TlPbI3 in Cmcm
functional: PET-MAD-S 1.6 (machine-learned potential)
atomic volume: 42.2 A^3/atom
experimental value: volume 40.81 Å³/atom (diffraction)

CdHg3Se2Te2 in Cmm2
functional: DFT-LDA
atomic volume: 30.8 A^3/atom

CdHgZn2P2Br2 in Pmm2
functional: PET-OMAD-S (machine-learned potential)
atomic volume: 25.8 A^3/atom

ordered SnSe0.75S1.25 in Cm
functional: PET-OMAD-S+D3(BJ) (machine-learned potential)
atomic volume: 22.0 A^3/atom

InGaAl2As2Sb2 in Fmm2
functional: PET-OMAD-S (machine-learned potential)
atomic volume: 27.0 A^3/atom

Na2TaNbO6 in R3
functional: MACE-MPA-0 (machine-learned potential)
atomic volume: 12.4 A^3/atom

Ni2Al5 in R-3m
functional: PET-OMat-S (machine-learned potential)
atomic volume: 14.2 A^3/atom

YSc4AlInN7 in Cm
functional: DFT (PBEsol)
atomic volume: 11.5 A^3/atom

2H-GaSb
functional: r2SCAN meta-GGA
atomic volume: 28.8 A^3/atom

Ba4F4BrClI2 in I4mm
functional: r2SCAN meta-GGA
atomic volume: 27.6 A^3/atom

HgZnSeSO8 in Pm
functional: SevenNet-l3i5 (machine-learned potential)
atomic volume: 13.3 A^3/atom

CrMoN2 in P6_3/mmc
functional: PET-OMat-S (machine-learned potential)
atomic volume: 9.1 A^3/atom